Computed values

At the HSE06 level, alpha-Ta5Si3 shows an a of 6.512 angstrom and a lattice constant c of 11.886 angstrom. Experiment gives it a = 6.516, c = 11.873 Å (experimental value quoted from Jiang and Junru 1988).

According to LDA, corundum-type Ta2Mg4O9 (remark: the highest polar mode's) has a TO phonon frequency at Γ of 768 cm^-1.

At the rVV10 level, AlMnCu2 Heusler alloy (space group Fm-3m) shows an a of 5.942 angstrom. When it is measured, a = 5.9 Å.

According to revTPSS, monoclinic WMnO4 (space group P2/c) (remark: without LO-TO splitting) has a highest optical phonon frequency at Γ of 795 cm^-1. As measured, it has a highest zone-centre phonon of 885 cm⁻¹ (Raman and IR spectroscopy).

At the LC-ωPBE level, KGaSnSe4 (space group I222) (on the r2SCAN+rVV10 structure) shows a calculated smallest direct gap of 7.59 eV. As measured, KGaSnSe4 (γ, cubic, Pa-3) has a band gap of 2.1 eV.

At the SCAN level, rock salt CsH shows a calculated band gap E_g of 2.64 eV. As measured, it has a band gap of 4.4 eV (at zero pressure).

According to revPBE, ottemannite Sn2S3 (remark: it relaxed far from the starting structure) has a formation energy of -0.37 eV atom⁻¹. Measurements on Sn2S3 (Pnma) find a formation enthalpy of -0.5464 eV/atom (orthorhombic, 298 K).

At the PBE level, rhombohedral V2Ba3O8 (space group R-3m) shows an a of 5.855 angstrom and a lattice constant c of 21.413 angstrom. Experimentally, it has a = 5.781, c = 21.289 Å (powder X-ray diffraction).

According to PBE, antifluorite Li2Se has an a of 6.008 angstrom. In the lab, it shows a = 6.017 Å (antifluorite).

At the RPBE level, green phase CuDy2BaO5 shows an optical dielectric constant of 6.19.

At the HSE06 level, cotunnite-type SnCl2 (space group Pnma) shows a volume of 29.7 Å^3/atom. In experiments on it, the volume is 26.49 Å³/atom (diffraction).

According to r²SCAN, CdSiP2 (space group I-42d) has a longitudinal sound speed of 5.94 km s⁻¹, a transverse sound speed c_T of 3.28 km s⁻¹ and a Θ_D of 389 K. When it is measured, the Debye temperature is 282 K (chalcopyrite).

At the HSE06 level, σ-AlTa2 shows an a of 9.910 angstrom and a lattice constant c of 5.153 angstrom. When it is measured, a = 9.828, c = 5.232 Å (Nb2Al type).

At the HSEsol level, orthorhombic CuSe3Br (space group Pmna) shows a formation energy of -0.23 eV atom⁻¹.

According to G0W0 from r²SCAN, SnCs2I6 double perovskite (structure from r2SCAN with the rVV10 vdW correction) has a calculated smallest direct gap of 1.55 eV.

According to r²SCAN0, UO2 (space group Fm-3m) has a formation energy of -4.21 eV atom⁻¹. Measurements on UO2 (Fm-3m) find a formation enthalpy of -259.8 kcal/mol (298 K).